Simulation summary

GGA-PBE run on Ni [Fm-3m], -1% biaxial strain in the (111) plane finished: magnetization M = 0.61 μB/atom; vs measured: unstrained Ni (fcc, Fm-3m): saturation moment per atom 0.61 μB
r²SCAN+rVV10 run on ZnSn₂CdO₄ [Imm2], pressurized to 3 GPa finished: volume per atom = 15.2 Å3/atom
GGA-PBEsol run on GaInN₂ [R3m] (remark: doubtful: the gap is so narrow that the bands may be crossed or inverted) finished: computed direct band gap = 0.078 eV; vs measured: In0.5Ga0.5N (alloy, wurtzite, P63mc): band gap 1.75 eV (film, 295 K, optical absorption)
GW (G0W0@PBE) run on W₂SSe₃ [P3m1] finished: computed band gap = 1.16 eV
GGA-PBEsol run on Hg₂SnSe₂Te [Immm] finished: volume per atom = 25.2 Å3/atom
GLLB-SC run on ZrSi₃O₈ [Fmm2] finished: electron band mass = 0.97 m_e
r²SCAN run on Ag₂SrSi₂ [I4/mmm] (remark: without LO-TO splitting) finished: ω_max(Γ) = 409 cm-1
GGA-PBE run on Ni2AlAs [Pmn21], +0.8% biaxial strain in the (001) plane finished: volume per atom = 13.7 Å3/atom
r²SCAN run on fluorite HfH₂ finished: density of states N(E) averaged over approximately EF ± 0.2 eV = 0.411 states/eV per atom, mean Fermi speed = 2.817 10⁵ m/s
GGA-PBE run on ZnLa [Pm-3m] finished: density of states N(E) averaged over approximately EF ± 0.2 eV = 1.062 states/eV per atom, mean Fermi speed = 3.964 10⁵ m/s
GGA-PBE run on SnPbPt₁₀Si₂ [Pmmm], applied [100]–[010] shear of +5.4% finished: density of states N(E) averaged over approximately EF ± 0.4 eV = 0.229 states/eV per atom
PBE+D3(BJ) run on Ga₃InTe₄ [P3m1] (remark: doubtful: the gap is so narrow that the bands may be crossed or inverted) finished: computed band gap = 0.05 eV